{"formula": "trisodium antimonate (Na3SbO4)", "sg": "P-43n", "case": "+2% biaxial strain in the (111) plane, other dimensions held", "xc": "PW91", "computed band gap E_g [eV]": 2.14}
{"formula": "LiCaPbNbO6", "sg": "F-43m", "xc": "HSE06@PBE", "computed band gap E_g [eV]": 3.84}
{"formula": "barium strontium lead oxide BaSrPb2O6", "sg": "Pmma", "case": "Pmma order with 33% unlike pairs", "xc": "HSE06@PBE", "computed band gap E_g [eV]": 0.80}
{"formula": "cadmium tin telluride CdSn2Te3", "sg": "P-3m1", "xc": "r2SCAN", "computed band gap E_g [eV]": 0.00}
{"formula": "magnesium zinc oxide MgZnO2", "sg": "R-3m", "xc": "PBE0@PBE", "computed band gap E_g [eV]": 5.47, "measured": "Mg0.5Zn0.5O (alloy): band gap 4.5 eV (film)"}
{"formula": "MgZn3S2Se2", "sg": "P3m1", "xc": "rSCAN", "computed band gap E_g [eV]": 2.11}
{"formula": "zinc-blende BeS", "sg": "F-43m", "xc": "GW (G₀W₀@LDA)", "computed band gap E_g [eV]": 4.59, "measured": "band gap 5.5 eV"}
{"formula": "InAlPAs", "sg": "Pmm2", "case": "at 2 GPa", "xc": "PBEsol", "computed band gap E_g [eV]": 1.04}
{"formula": "Pt3CoGeSi3", "sg": "Pm", "case": "-1% biaxial strain in the (001) plane", "xc": "rev-vdW-DF2", "computed band gap E_g [eV]": 0.00}
{"formula": "bismuth scandium oxide (BiScO3)", "sg": "R3m", "case": "on the lattice of BiRuO3", "xc": "TPSS", "computed band gap E_g [eV]": 2.43}
{"formula": "Al2SbPO8", "sg": "P222", "case": "on the lattice of Al2BiPO8", "xc": "HSE06@PBE", "computed band gap E_g [eV]": 4.30}
{"formula": "niobium titanium silicide Nb3Ti2Si3", "sg": "P63/mcm", "xc": "PBEsol", "computed band gap E_g [eV]": 0.00}
{"formula": "strontium aluminum hafnium oxide SrAl2HfO6", "sg": "R32", "case": "at 16 GPa", "xc": "HSE06@PBE", "computed band gap E_g [eV]": 5.90}
{"formula": "β-strontium disilicide", "sg": "I41/amd", "case": "+1.5% biaxial strain in the (001) plane", "xc": "LDA (VWN)", "computed band gap E_g [eV]": 0.00, "measured": "unstrained SrSi2 (P4332): band gap 0.04 eV (polycrystal, electrical transport)"}
{"formula": "scandium gallium oxide ScGaO3", "sg": "P63/mmc", "xc": "GW (G₀W₀@PBE)", "computed band gap E_g [eV]": 4.71}
{"formula": "magnesium gallium aluminum oxide MgGaAlO4", "sg": "Imma", "case": "-2.4% uniaxial strain along [100], other dimensions held", "xc": "PBE+D4", "computed band gap E_g [eV]": 4.13}
{"formula": "barium silver titanium selenide BaAg2TiSe4", "sg": "I222", "case": "-2% biaxial strain in the (010) plane", "xc": "PBEsol", "remark": "doubtful: the gap is so narrow that the bands may be crossed or inverted", "computed band gap E_g [eV]": 0.04}
{"formula": "ScPb2TaSe6", "sg": "Fm-3m", "xc": "WC", "computed band gap E_g [eV]": 0.00}
{"formula": "hafnium tin sulfide HfSnS4", "sg": "P-3m1", "case": "-1.6% uniaxial strain along [11-20]", "xc": "HSE06@PBE", "computed band gap E_g [eV]": 1.85}
{"formula": "SnO2", "sg": "Fd-3m", "xc": "HSE06@PBE", "computed band gap E_g [eV]": 3.52, "measured": "SnO2 (rutile, P42/mnm): band gap 3.8 eV (powder, UV-vis-NIR diffuse reflectance)"}
{"formula": "fluorite-type magnesium difluoride", "xc": "PBEsol", "computed band gap E_g [eV]": 6.23, "measured": "MgF2 (P42/mnm): optical gap 11.8 eV (single crystal, approximate one-photon absorption edge)"}
{"formula": "CuPt-ordered InAlP2", "sg": "R3m", "case": "-3.6% biaxial strain in the (0001) plane", "xc": "GW (G₀W₀@PBEsol)", "computed band gap E_g [eV]": 1.49, "measured": "Al0.5In0.5P (alloy, F-43m): smallest direct gap 2.69 eV (film, 5 K)"}
{"formula": "titanium hafnium oxide TiHfO4", "sg": "F-43m", "xc": "HSE06", "computed band gap E_g [eV]": 5.59, "measured": "TiHfO4 (orthorhombic, Pbcn): optical gap 3.42 eV (film, as deposited, indirect allowed transition, XPS Hf:Ti 0.48:0.52, optical absorption)"}
{"formula": "SnGe4Te5", "sg": "I4/mmm", "case": "at 2 GPa", "xc": "r2SCAN", "computed band gap E_g [eV]": 0.00}
{"formula": "zirconium(IV) selenide (ZrSe2)", "case": "isolated sheet", "xc": "PBEsol", "computed band gap E_g [eV]": 0.33}
{"formula": "Ge2SeTe", "sg": "Pmn21", "case": "+2.25% shear strain between [001] and [010]", "xc": "GW (G₀W₀@PBEsol)", "computed band gap E_g [eV]": 0.61}
{"formula": "indium(II) sulfide (InS)", "sg": "P-6m2", "case": "+3% biaxial strain in the (0001) plane, other dimensions held", "xc": "B3PW91", "computed band gap E_g [eV]": 1.41, "measured": "unstrained InS (Pnnm): band gap 1.9 eV (single crystal, 300 K, optical measurements)"}
{"formula": "LaYH6O6", "sg": "P-6", "xc": "HSE06@PBE", "computed band gap E_g [eV]": 5.50}
{"formula": "zinc indium gallium oxide Zn2InGaO5", "sg": "P63/mmc", "case": "+4.5% biaxial strain in the (0001) plane", "xc": "HSE06@PBE", "computed band gap E_g [eV]": 2.42, "measured": "unstrained Zn2InGaO5 (P63/mmc): band gap 3.23 eV (powder, optical gap)"}
{"formula": "HfZrTiO6", "sg": "Imm2", "xc": "HSE06", "computed band gap E_g [eV]": 3.23}
{"formula": "scandium gallium aluminum oxide Sc2GaAlO6", "sg": "R3", "case": "+3% biaxial strain in the (0001) plane, other dimensions held", "xc": "PBEsol", "computed band gap E_g [eV]": 4.13}
{"formula": "NiAs-type nickel monoantimonide", "case": "+2% uniaxial strain along [0001]", "xc": "r2SCAN", "computed band gap E_g [eV]": 0.00}